DFT results

formula, space group, system, experiment, theory, remark, result
TiGeSi, C2/c, +1% strain applied along the [100] axis, -, PET-OMAD-S (machine-learned potential), -, volume 14.7 Å³/atom
PtCoFe6, P4/mmm, (100) in-plane biaxial strain of -0.8%, -, PET-OMat-S (machine-learned potential), -, volume 12.2 Å³/atom
double perovskite Pb2MgTeO6, Fm-3m, (001) in-plane biaxial strain of +0.75%, -, PBEsol, doubtful, hole mass (harmonic mean over directions) 1.492 m_e
K2NiF4-type SnSr2O4, I4/mmm, (001) in-plane biaxial strain of +1.5%, "unstrained SnSr2O4 (Cmce): optical gap 4.6 eV (roughly, at an unstated temperature, by optical absorption)", GW (G0W0 from PBE), -, calculated smallest direct gap 4.400 eV
Al3B3N5As, Amm2, -, -, r2SCAN+D3(BJ), -, calculated band gap 0.00 eV
CaBa2TeO6, Fm-3m, -, -, PBE, -, volume 15.3 Å³/atom
PbSiGe2, Pmm2, +1.6% strain applied along the [100] axis, -, PBE+SOC, -, density of states within about 0.2 eV of the Fermi level 0.081 states/eV per atom
LuPdGe, P63mc, -, -, r2SCAN, -, formation energy -0.95 eV/atom
Pb3Sr2BaO9, P4/mmm, -, -, PBE, -, volume 16.5 Å³/atom
PdN6H12O4, C2/m, +3.6% biaxial strain in the (001) plane, -, r2SCAN+rVV10, -, lattice constant a 10.67 Å; lattice constant b 7.239 Å; lattice constant c 5.837 Å; density 2.156 g/cm³; mean distance to the nearest neighbour 1.120 Å; shortest distance from H to its first shell of neighbours 1.017 Å
In2O2BrI, P4mm, -, -, MACE-MPA-0+D3(BJ) (machine-learned potential), -, formation energy -1.29 eV/atom
NiP, P63/mmc, -, -, PBE, -, density 5.915 g/cm³; mean distance to the nearest neighbour 2.336 Å; lattice constant a 3.445 Å; lattice constant c 4.898 Å; mean distance from the P site to its 6 nearest neighbours 2.336 Å
Li3SbO4, P-43m, -, -, PBEsol0, -, calculated band gap 5.77 eV
Al2FeLa3O9, P4/mmm, (110) in-plane biaxial strain of -2%, -, PBEsol, -, volume 10.5 Å³/atom
BiCs3, Fm-3m, pressure: 2 GPa, -, r2SCAN+D3(BJ)-ATM, without LO-TO splitting, highest zone-center phonon 80 cm-1
HfSi5C6, P3m1, -, -, GFN1-xTB (tight binding), doubtful: the cell is unstable against strain in DFT, elastic constant C44 2.73 GPa; Poisson's ratio (Hill average) 0.392